CaMn3Pt4O12 in Immm by PBE+U -> cell volume per atom 12 Å3/atom
PbHgTe2 in R-3m, #166 by MACE-MPA-0 (machine-learned potential) -> cell volume per atom 32 Å3/atom
strontium lanthanum gallate in I4mm, #107, -1.5% biaxial strain parallel to (100) by PBEsol -> cell volume per atom 13 Å3/atom
rock-salt lithium chloride in Fm-3m, #225, +3% biaxial strain parallel to (111) by PBEsol -> cell volume per atom 17 Å3/atom [lab value: unstrained LiCl (Fm-3m): volume 17.00 Å³/atom (diffraction)]
Ga4PN3 in P-43m, #215 by PBE -> cell volume per atom 14 Å3/atom
Hf4VN5 in R-3m, #166 by PET-OMat-S (machine-learned potential) -> cell volume per atom 11 Å3/atom
ordered SnSe1.5Te0.5 in P3m1, #156 by PBE+D3(BJ) -> cell volume per atom 26 Å3/atom
RbNaO8I2 in R3m by PBE+D3(BJ) -> cell volume per atom 29 Å3/atom
ordered Hf0.5Ti0.5Ge in Cmmm, #65, +2.25% biaxial strain parallel to (100) by PET-MAD-S 1.6 (machine-learned potential) -> cell volume per atom 18 Å3/atom
ordered BeSe0.75S0.25 in P-43m, #215, -1% biaxial strain parallel to (111) by GFN1-xTB (tight binding) -> cell volume per atom 16 Å3/atom
TaMoC2 in P4/mmm by PET-OMat-S (machine-learned potential) -> cell volume per atom 11 Å3/atom
B3AlP3Sb in Amm2, #38 by PET-MAD-S 1.6 (machine-learned potential) -> cell volume per atom 15 Å3/atom
zirconium dioxide in P42/nmc, #137, +1% biaxial strain parallel to (001) by rigid-ion Morse (force field) (remark: doubtful) -> cell volume per atom 11 Å3/atom [lab value: unstrained ZrO2 (P42/nmc): volume 11.16 Å³/atom (diffraction)]
YAl3O6 in C2/m, #12 by PET-OMAD-S (machine-learned potential) -> cell volume per atom 11 Å3/atom
cadmium sulphide in P63mc, #186, -0.5% biaxial strain parallel to (10-10) by SevenNet-l3i5 (machine-learned potential) -> cell volume per atom 26 Å3/atom [lab value: unstrained CdS (F-43m): volume 24.81 Å³/atom (diffraction)]
Ba2SrTi3O9 in Cm, #8, -1% biaxial strain parallel to (001) by PBE -> cell volume per atom 13 Å3/atom
AgCrSeTe in R3m, #160, 8 GPa by PBEsol -> cell volume per atom 21 Å3/atom
MgZnS2 in R-3m by SevenNet-0 (machine-learned potential) -> cell volume per atom 17 Å3/atom
4H-SiC in P63mc, -2% uniaxial strain along [0001] by PET-MAD-S 1.6+D3(BJ) (machine-learned potential) -> cell volume per atom 10 Å3/atom [lab value: unstrained SiC (R3m): volume 10.33 Å³/atom (diffraction)]
triphylite (LFP), -1% biaxial strain parallel to (001) by PBEsol -> cell volume per atom 10 Å3/atom [lab value: unstrained LiFePO4 (Pnma): volume 10.39 Å³/atom (293 K, diffraction)]
In4S3Se3 in P2/m, +1.5% biaxial strain in the (001) plane by SevenNet-0+D3(BJ) (machine-learned potential) -> cell volume per atom 24 Å3/atom
strontium aluminum niobate in P4/mmm, #123, -2% biaxial strain parallel to (100) by r²SCAN -> cell volume per atom 12 Å3/atom
HgZn3S2Se2 in Cm, #8 by MACE-MPA-0 (machine-learned potential) -> cell volume per atom 24 Å3/atom
Ta3Ru5B2 in P4/mbm, #127, uniaxial [110] strain of -1.2% by PET-MAD-S 1.6 (machine-learned potential) -> cell volume per atom 13 Å3/atom
molybdenum triselenide in Pm-3m, #221 by r²SCAN -> cell volume per atom 30 Å3/atom
Cr2SbBr2I in Pmm2, #25 by LDA -> cell volume per atom 25 Å3/atom
HfSnO4 in Pm by SevenNet-l3i5 (machine-learned potential) (remark: doubtful: it relaxed to a cell whose proportions differ from the given one's by over 8%) -> cell volume per atom 12 Å3/atom
Co3NiSi8 in Pm-3m, #221 by PET-OMAD-S (machine-learned potential) -> cell volume per atom 13 Å3/atom
InGaNAs in P3m1, #156, uniaxial [0001] strain of +2% by PET-MAD-S 1.6 (machine-learned potential) -> cell volume per atom 19 Å3/atom
BaSrTi2O6 in P4/mmm, +1.6% uniaxial strain along [001] by AM05 -> cell volume per atom 12 Å3/atom
CaLu2ZrCu4 in R-3m, #166 by PBE -> cell volume per atom 20 Å3/atom
TlSbO3 in R-3, #148 by PBEsol -> cell volume per atom 14 Å3/atom [lab value: TlSbO3 (P6322): volume 17.40 Å³/atom (diffraction)]